Calculated properties

| Crystal | Symmetry | Case | Functional | Remark | Result | experiment |
|---|---|---|---|---|---|---|
| trigonal MgGeSb2 | P3m1, no. 156 | - | r²SCAN | - | density of states within about 0.2 eV of the Fermi level 0.364 states/eV per atom; mean Fermi velocity 3.222 10⁵ m/s | - |
| KMgSbBr4Cl2 | C2 | - | GGA-PBEsol | - | static dielectric constant 9.2 | - |
| TiO2-II | Pbcn, no. 60 | - | HSE | - | calculated widest gap near the Fermi level 4.221 eV; calculated gap between filled and empty levels 4.221 eV | TiO2 (Pbcn): band gap 3.18 eV (powder, nanostructure, valence-loss EELS and UV-VIS diffuse reflectance) |
| thortveitite (Sc2Si2O7) | C2/m, no. 12 | H_O defect (site 3 of 3), substitution level 1/21 | GGA-PBEsol | doubtful: the moment doesn't fit the electron count, so bands are partly filled on this k-mesh | net spin moment of the cell 0.860 μB; largest spin moment on one atom 0.194 μB | - |
| monoclinic Sc2Zr2N3 | C2/m, no. 12 | (0 0 1) surface, film 16.3 angstroms in thickness | SOGGA | - | density of states within about 0.2 eV of the Fermi level 0.521 states/eV per atom | - |
| V6Mo2Mn | C2/m | - | MACE-MPA-0 (machine-learned potential) | - | formation energy -0.10 eV/atom | - |
| Hf4VC5 | R-3m | neutral Hf vacancy (site 1 of 2), 30-atom cell, from the pure elements | MS-PBEl | doubtful: it includes the strain energy of another functional's geometry | formation energy 9.47 eV | - |
| trigonal CoAl11 | P-3m1, no. 164 | B_i[0] defect, 48-site supercell | GGA-PBEsol | - | density of states within about 0.4 eV of the Fermi level 0.465 states/eV per atom; spin polarisation near the Fermi level -8.82 %; largest spin moment on one atom 0.583 μB | - |
| tetragonal VMo8 | I4/mmm, no. 139 | Va_Mo[0] defect (next to 8 Mo), supercell size: 27 atoms, chemical potential limit: Mo-rich | PET-OMAD-S (machine-learned potential) | - | formation energy 3.17 eV | - |
| MgCd4S3Se2 | R3m | - | r²SCAN | - | volume 26.2 Å³/atom | - |
| orthorhombic Ca8Mg2In | Imm2, no. 44 | - | PET-MAD-S 1.6 (machine-learned potential) | without LO-TO splitting | highest zone-center phonon 206 cm-1 | - |
| Ti2FePtSb2 | I-42d | (110) surface, 4.3 Å film | r²SCAN | - | surface energy 1.58 J/m2 | - |
| rhombohedral Fe2Co3 | R-3m, no. 166 | (10-11) surface, film 4.2 angstroms in thickness | MACE-MPA-0 (machine-learned potential) | not the ground state | surface energy 2.40 J/m2 | - |
| monoclinic As2Se3 | C2/m, no. 12 | Ta_As defect (6-fold site), substitution level 1/12 | r²SCAN+D3(BJ) | - | calculated widest gap near the Fermi level 0.581 eV; calculated gap between filled and empty levels 0.000 eV | undoped As2Se3 (P21/c): band gap 1.99 eV (single crystal, 10 K, electroabsorption) |
| tetragonal TaMo23Ir8 | I-4m2, no. 119 | - | r²SCAN | - | lattice constant a 9.947 Å; lattice constant c 9.959 Å | - |
| monoclinic Ni2Ge3O8 | C2/m, no. 12 | (1 0 0) surface, film 14.1 angstroms in thickness | r²SCAN | - | calculated band gap 1.81 eV | - |
| trigonal HfTaSe4 | P-3m1, no. 164 | V_Ta[0] defect, 36-atom cell, chemical potentials of the pure elements | rev-vdW-DF2 | - | formation energy 3.14 eV | - |
| orthorhombic SnO2 | Pnma, no. 62 | V_Sn[0] defect (site 2 of 2), 48-site supercell | HSE | doubtful | calculated widest gap near the Fermi level 1.250 eV | undoped SnO2 (tetragonal, P42/mnm): band gap 3.6 eV |
| monoclinic AlBrI2 | Cm, no. 8 | Al_i[0] defect, 36-site supercell | r²SCAN+D3(BJ) | - | calculated widest gap near the Fermi level 1.279 eV; calculated gap between filled and empty levels 0.617 eV | - |
| PdNiCu4 | - | thin film exposing the (110) face, around 9 Å in thickness | r²SCAN | - | density of states within about 0.2 eV of the Fermi level 0.473 states/eV per atom | - |
| RaCo2F6 | P-31m | - | TASK | - | largest spin moment on one atom 2.799 μB | - |
| tetragonal Y3Ag2Al | P4/mmm, no. 123 | Pb_Ag defect, substitution level 1/8 | MACE-MPA-0 (machine-learned potential) | - | substitution energy -0.25 eV | - |
| monoclinic SnGe6Se3Te4 | Cm, no. 8 | V_Ge[0] defect (site 4 of 6), 42-site supercell | HSE | - | calculated widest gap near the Fermi level 0.365 eV; calculated gap between filled and empty levels 0.000 eV | - |
| cubic HgSnBi2 | Fm-3m, no. 225 | (1 1 0) surface, film 8.1 angstroms in thickness | r²SCAN+SOC | - | work function 4.09 eV | - |